{"compound": "AlB2", "space_group": "P6/mmm", "method": "LDA", "remark": "without LO-TO splitting", "highest Γ-point phonon frequency [cm-1]": 1022, "lab value": "highest zone-centre phonon 980 cm⁻¹ (hexagonal AlB2-type, Raman scattering)"}
{"compound": "Pb2AuPt", "space_group": "Pmma", "method": "PET-OMAD-S (machine-learned potential)", "remark": "without LO-TO splitting", "highest Γ-point phonon frequency [cm-1]": 159}
{"compound": "In2Si2S5O", "space_group": "Cm", "method": "GGA-PBEsol", "remark": "without LO-TO splitting", "highest Γ-point phonon frequency [cm-1]": 822}
{"compound": "CoCu", "space_group": "Pmma", "method": "EAM (force field)", "remark": "without LO-TO splitting", "highest Γ-point phonon frequency [cm-1]": 297}
{"compound": "NiPt2Co3Mn2", "space_group": "I-4m2", "method": "PET-OMat-S (machine-learned potential)", "remark": "without LO-TO splitting", "highest Γ-point phonon frequency [cm-1]": 258}
{"compound": "PtV5", "space_group": "C2/m", "method": "PET-OMat-S (machine-learned potential)", "remark": "without LO-TO splitting", "highest Γ-point phonon frequency [cm-1]": 328}
{"compound": "SnAg2Ca3", "space_group": "P4/mmm", "method": "PET-OMat-S (machine-learned potential)", "remark": "without LO-TO splitting", "highest Γ-point phonon frequency [cm-1]": 172}
{"compound": "AlCuNi2", "space_group": "P4/mmm", "method": "r²SCAN", "remark": "without LO-TO splitting", "highest Γ-point phonon frequency [cm-1]": 332}